DFT results

HSE06 hybrid DFT predicts that Cu2CdSiSSe3 (Cm) has a computed electronic band gap of 1.7 eV. HSE06+D3(BJ) predicts that Sc5Bi3O4S8 (Imm2, no. 44) has a computed electronic band gap of 0.6 eV. GW (G0W0@HSE06) predicts that B4AsP3 (P-43m, no. 215) has a computed electronic band gap of 2.2 eV. HSE06 hybrid DFT predicts that HfTiSn (P-62m, no. 189) has a computed electronic band gap of 0.0 eV. GGA-PBEsol gives the (010) face of Na3HoCl6 (P2_1/c, no. 14) (3.6 Å film) a computed electronic band gap of 0.5 eV. WC predicts that MoNi2 (Cmcm, no. 63) has a computed electronic band gap of 0.0 eV. HSE06 hybrid DFT predicts that the (100) face of In4SnTe5 (I4/mmm, no. 139) (6.6 Å film) has a computed electronic band gap of 0.0 eV. HSE06 hybrid DFT predicts that the (11-20) surface of KBiSTe (R3m) (8.6 Å film) has a computed electronic band gap of 2.4 eV. HSE06 hybrid DFT predicts that WMoS2Te2 (Pm) has a computed electronic band gap of 1.0 eV. HSE06 hybrid DFT gives ordered MoTe0.25S1.75 (R3m, no. 160) a computed electronic band gap of 1.5 eV. HISS gives the (001) face of HfFe4Ge6 (I-42m, no. 121) (8.6 Å film) a computed electronic band gap of 0.6 eV. GGA-PBEsol gives the (11-20) face of SrPb2Te3 (P-3m1, no. 164) (9.2 Å film) a computed electronic band gap of 1.4 eV. vdW-DF2 predicts that Sr3Ni3Ga4 (R3m, no. 160) has a computed electronic band gap of 0.0 eV. WC predicts that the (100) surface of Cs2AuH5 (I4mm) (6.2 Å film) has a computed electronic band gap of 2.0 eV. HISS gives Y2ZrAs3 (I4/mmm, no. 139) a computed electronic band gap of 0.0 eV. MS-PBEl gives the (11-20) surface of ZrCo2P2 (P-3m1) (3.6 Å film) a computed electronic band gap of 0.0 eV. mBEEF gives the (010) face of ordered Ge0.75Si0.25C (Cm, no. 8) (16.3 Å film) (remark: doubtful: so small a gap may close between the k-points) a computed electronic band gap of 0.0 eV. HISS gives the (010) surface of wolframite-type MgMoO4 (P2/c) (11.4 Å film) a computed electronic band gap of 5.1 eV. When bulk MgMoO4 (C2/m) is measured, the band gap is 4.97 eV (single crystal, optical absorption edge). HSE06 hybrid DFT gives the (10-10) face of NbMo6 (R-3, no. 148) (3.4 Å film) a computed electronic band gap of 0.0 eV. HSE06 hybrid DFT predicts that the (010) face of Pd5Au (C2/m, no. 12) (16.6 Å film) has a computed electronic band gap of 0.0 eV. HSE06 hybrid DFT gives SrAu2SnSe4 (I222) a computed electronic band gap of 1.1 eV. r2SCAN meta-GGA gives the (010) face of FeCo5 (Cmmm, no. 65) (5.3 Å film) a computed electronic band gap of 0.0 eV. HISS predicts that the (100) surface of HfSi2C3 (Imm2) (4.8 Å film) has a computed electronic band gap of 0.8 eV. WC gives a sheet of Sn2HfF8 (C2/m) (2 layers) a computed electronic band gap of 4.4 eV. HSE06 hybrid DFT predicts that the (11-20) face of YPt2Al (R-3m, no. 166) (8.7 Å film) has a computed electronic band gap of 0.0 eV. r2SCAN meta-GGA predicts that HgCu2SbS4 (Fmm2, no. 42) has a computed electronic band gap of 0.0 eV. GGA-PBEsol predicts that the (001) face of UPb2TeO8 (P2_1/c, no. 14) (4.0 Å film) has a computed electronic band gap of 1.9 eV. DFT-LDA gives Sr3Fe2SnO9 (P-3m1, no. 164) a computed electronic band gap of 0.0 eV. rev-vdW-DF2+U gives a sheet of UO2Br (Cmcm) (1 layer) a computed electronic band gap of 1.9 eV. HSE06 hybrid DFT predicts that Cs2InBr5 (P4/mmm, no. 123) has a computed electronic band gap of 3.1 eV. GGA-PBEsol predicts that Sc6Bi2SbSe3 (C2/m) has a computed electronic band gap of 0.0 eV. r2SCAN+D3(BJ)-ATM gives the (001) face of ordered Ga0.4Al0.6N (C2/m, no. 12) (9.2 Å film) a computed electronic band gap of 2.2 eV. In the lab, Ga0.4Al0.6N (alloy, P63mc) shows a band gap of 5.0 eV (film, 10 K, band-edge photoluminescence peak).